Simulation summary

* Nb3W3C4 (P4mm), under 2.5 GPa pressure: AM05 D(E) averaged from about 0.2 eV below to about 0.2 eV above EF 0.380 states/eV per atom
* R8 germanium, +3% biaxial strain in (0001), no Poisson relaxation: GGA-PBE D(E) averaged from about 0.2 eV below to about 0.2 eV above EF 0.160 states/eV per atom, E_strained − E_unstrained 16.61 meV per atom, half-trace of the in-plane stress tensor (compression negative) 3.783 GPa
* ordered Ta0.75Nb0.25C (Pmm2), uniaxial strain ∥ [001]: +1.5%, transverse dimensions constant: r²SCAN D(E) averaged from about 0.2 eV below to about 0.2 eV above EF 0.819 states/eV per atom
* B1 argentous fluoride, uniaxial strain ∥ [001]: +2.4%, transverse dimensions constant: LDA (remark: doubtful) D(E) averaged from about 0.2 eV below to about 0.2 eV above EF 0.239 states/eV per atom
* NbN (niobium(III) nitride) (P6_3mc): GGA-PBE D(E) averaged from about 0.2 eV below to about 0.2 eV above EF 0.295 states/eV per atom, avg. Fermi velocity vF 3.216 10⁵ m/s
* Nb2CAl (R-3m): LDA D(E) averaged from about 0.2 eV below to about 0.2 eV above EF 0.556 states/eV per atom, avg. Fermi velocity vF 4.067 10⁵ m/s
* hexagonal WC (P-6m2): GGA-PBEsol D(E) averaged from about 0.2 eV below to about 0.2 eV above EF 0.148 states/eV per atom
* TaTiSi2 (R-3m), biaxial ε∥ = -1%, (0001) plane: GGA-PBEsol D(E) averaged from about 0.2 eV below to about 0.2 eV above EF 0.587 states/eV per atom, avg. Fermi velocity vF 4.096 10⁵ m/s, E_strained − E_unstrained 0.825 meV per atom, half-trace of the in-plane stress tensor (compression negative) -0.855 GPa
* GaBNSb (P-6m2): PBE+D3(BJ) D(E) averaged from about 0.2 eV below to about 0.2 eV above EF 0.095 states/eV per atom
* Ag2PbSnS5 (P3m1): vdW-DF-cx D(E) averaged from about 0.2 eV below to about 0.2 eV above EF 0.581 states/eV per atom
* AgIn2Sn (Cmmm): revTPSS D(E) averaged from about 0.2 eV below to about 0.2 eV above EF 0.457 states/eV per atom
* TaW3CN3 (P3m1): r²SCAN D(E) averaged from about 0.2 eV below to about 0.2 eV above EF 0.364 states/eV per atom
* TiNbSi4 (F222), biaxial ε∥ = +0.5%, (100) plane: revPBE D(E) averaged from about 0.2 eV below to about 0.2 eV above EF 0.263 states/eV per atom
* In2AlNAs2 (P3m1): r²SCAN D(E) averaged from about 0.2 eV below to about 0.2 eV above EF 0.094 states/eV per atom
* Li3In (I4/mmm), fixed Li3Al cell: rSCAN D(E) averaged from about 0.2 eV below to about 0.2 eV above EF 0.324 states/eV per atom, avg. Fermi velocity vF 7.909 10⁵ m/s
* HfCrN2 (P-6m2), fixed HfTiN2 cell: LAK D(E) averaged from about 0.2 eV below to about 0.2 eV above EF 0.269 states/eV per atom, spin polarization near the Fermi level 50.23 %, highest spin moment of any atom 2.762 Bohr magnetons
* ordered Zr0.5Ti0.5Si (Pmn2_1), biaxial ε∥ = -2%, (010) plane: GGA-PBE D(E) averaged from about 0.2 eV below to about 0.2 eV above EF 0.320 states/eV per atom, E_strained − E_unstrained 11.38 meV per atom, half-trace of the in-plane stress tensor (compression negative) -5.604 GPa
* Zn3TlPAs2 (P-6m2): GGA-PBEsol D(E) averaged from about 0.2 eV below to about 0.2 eV above EF 0.447 states/eV per atom
* TaCrN2 (Imm2), fixed TaNbN2 cell: vdW-DF-cx D(E) averaged from about 0.2 eV below to about 0.2 eV above EF 0.556 states/eV per atom, avg. Fermi velocity vF 1.934 10⁵ m/s, spin polarization near the Fermi level 74.06 %, highest spin moment of any atom 1.096 Bohr magnetons
* gamma-TiH (P42/mmc), at 10 GPa: MS2 D(E) averaged from about 0.2 eV below to about 0.2 eV above EF 0.471 states/eV per atom, avg. Fermi velocity vF 2.935 10⁵ m/s
* AuGaSeTe (P3m1), under 2 GPa pressure: GGA-PBE D(E) averaged from about 0.2 eV below to about 0.2 eV above EF 0.210 states/eV per atom, avg. Fermi velocity vF 2.871 10⁵ m/s
* YCrGe3 (P63/mmc), spins alternating (0001) planes: optB88-vdW D(E) averaged from about 0.2 eV below to about 0.2 eV above EF 0.658 states/eV per atom, highest spin moment of any atom 1.262 Bohr magnetons
* AuPd4 (R-3m): SCAN D(E) averaged from about 0.2 eV below to about 0.2 eV above EF 1.563 states/eV per atom
* Pt4GeSi (C2/m), at 6 GPa: AM05 D(E) averaged from about 0.2 eV below to about 0.2 eV above EF 0.247 states/eV per atom
* TiPtSi2 (Pmmm): GGA-PBE D(E) averaged from about 0.2 eV below to about 0.2 eV above EF 0.562 states/eV per atom, avg. Fermi velocity vF 4.513 10⁵ m/s
* Ta2Br (C2/m), fixed Ta2Cl cell: r²SCAN D(E) averaged from about 0.2 eV below to about 0.2 eV above EF 0.632 states/eV per atom, avg. Fermi velocity vF 4.334 10⁵ m/s
* CoNi2Cu (C2/m), -1% biaxial strain in the (001) plane: GGA-PBEsol D(E) averaged from about 0.2 eV below to about 0.2 eV above EF 1.057 states/eV per atom, avg. Fermi velocity vF 2.595 10⁵ m/s, spin polarization near the Fermi level -67.61 %, highest spin moment of any atom 1.652 Bohr magnetons, E_strained − E_unstrained 2.367 meV per atom, half-trace of the in-plane stress tensor (compression negative) -3.540 GPa
* PbGe (F-43m): GGA-PBE D(E) averaged from about 0.2 eV below to about 0.2 eV above EF 0.184 states/eV per atom, avg. Fermi velocity vF 7.920 10⁵ m/s, G_VRH 17.07 GPa, Hill-averaged Young's modulus 44.29 GPa, elastic modulus C11 52.81 GPa, elastic modulus C12 28.17 GPa
* BaCrSb2 (I4/mmm), under 2 GPa pressure: LAK D(E) averaged from about 0.2 eV below to about 0.2 eV above EF 0.621 states/eV per atom, highest spin moment of any atom 3.676 Bohr magnetons
* Ru7Co (Amm2), -0.5% uniaxial strain parallel to [001]: GGA-PBEsol D(E) averaged from about 0.2 eV below to about 0.2 eV above EF 0.946 states/eV per atom, E_strained − E_unstrained 0.514 meV per atom, tension-positive uniaxial stress -2.427 GPa
* Co (cobalt metal) (Im-3m): BLYP D(E) averaged from about 0.2 eV below to about 0.2 eV above EF 1.589 states/eV per atom, avg. Fermi velocity vF 3.047 10⁵ m/s, spin polarization near the Fermi level -82.22 %, highest spin moment of any atom 1.733 Bohr magnetons [expt.: Co (Im-3m): ordered moment = 1.7 μB (film, for Co)]
* TaSSe, 2D sheet: LDA D(E) averaged from about 0.2 eV below to about 0.2 eV above EF 0.804 states/eV per atom, average two-dimensional elastic modulus E2D 102.7 N/m